| crystal | space group | case | functional | remark | ω_max(Γ) [cm⁻¹] | experiment |
|---|---|---|---|---|---|---|
| HfCrPt6 | P4/mmm | - | MACE-MPA-0 (machine-learned potential) | without LO-TO splitting | 200 | - |
| barium ruthenium iron oxide Ba2RuFeO6 | Fm-3m, No. 225 | - | PET-OMat-S (machine-learned potential) | without LO-TO splitting | 673 | - |
| IrCu15 | P-6m2 | - | PBEsol | without LO-TO splitting | 271 | - |
| lithium niobium sulfide Li7Nb12S24 | P-1, No. 2 | - | PBEsol | without LO-TO splitting | 415 | - |
| Fe4IrAl5 intermetallic | P4/mmm, No. 123 | - | PET-OMat-S (machine-learned potential) | without LO-TO splitting | 389 | - |
| ordered Zn0.6Hg0.4S0.8Te0.2 | Imm2, No. 44 | - | Stillinger-Weber (force field) | without LO-TO splitting | 442 | - |
| Ni3Ag | Pm-3m | - | PET-OMat-S (machine-learned potential) | without LO-TO splitting | 257 | - |
| Ag2CuIn2 intermetallic | I4mm, No. 107 | - | PBEsol | without LO-TO splitting | 155 | - |
| orthorhombic BeSiN2 | Pna21 | -0.8% uniaxial strain along [010] | PBEsol | without LO-TO splitting | 933 | - |
| tantalum niobium selenide TaNbSe | P4mm, No. 99 | - | HSE06+D3(BJ) | without LO-TO splitting | 273 | - |
| ordered BaRu2As1.5P0.5 | Amm2, No. 38 | - | SevenNet-l3i5 (machine-learned potential) | without LO-TO splitting | 339 | - |
| Mn3FePt4 | P4/mmm | - | r²SCAN | not the ground state; without LO-TO splitting | 261 | - |
| Cu2In3Sn | Cmmm | - | PET-OMAD-S (machine-learned potential) | without LO-TO splitting | 161 | - |
| scandium zirconium oxide Sc2Zr2O7 | Fd-3m, No. 227 | - | SevenNet-l3i5 (machine-learned potential) | without LO-TO splitting | 763 | - |
| LiMgCoPb intermetallic | F-43m, No. 216 | - | r²SCAN | doubtful; without LO-TO splitting | 319 | - |
| Cs2UO2Cl4 | C2/m, No. 12 | +2.25% biaxial strain in the (001) plane, other dimensions held | PBEsol | without LO-TO splitting | 886 | unstrained Cs2UO2Cl4 (C2/m): highest zone-centre phonon = 922 cm⁻¹ (infrared spectroscopy) |
| alpha-Ti3Au | - | - | vdW-DF-cx | without LO-TO splitting | 267 | - |
| LaLiGa intermetallic | P63/mmc, No. 194 | - | PET-OMAD-S (machine-learned potential) | without LO-TO splitting | 346 | - |
| Fe3Pt2PdNi2 intermetallic | Pmmm, No. 47 | - | EAM (force field) | without LO-TO splitting | 272 | - |
| CoNi5Al2 intermetallic | I4/mmm, No. 139 | - | PET-OMat-S (machine-learned potential) | without LO-TO splitting | 350 | - |
| KNa4I5 | Immm | - | PBEsol | without LO-TO splitting | 158 | - |
| FePd intermetallic | R-3m, No. 166 | - | PBEsol | without LO-TO splitting | 245 | - |
| potassium lithium strontium phosphide K2Li2SrP2 | R-3m, No. 166 | - | MACE-MPA-0 (machine-learned potential) | without LO-TO splitting | 336 | - |
| chromium iron zinc nitride CrFe2ZnN | P4/mmm, No. 123 | - | PBEsol | without LO-TO splitting | 617 | - |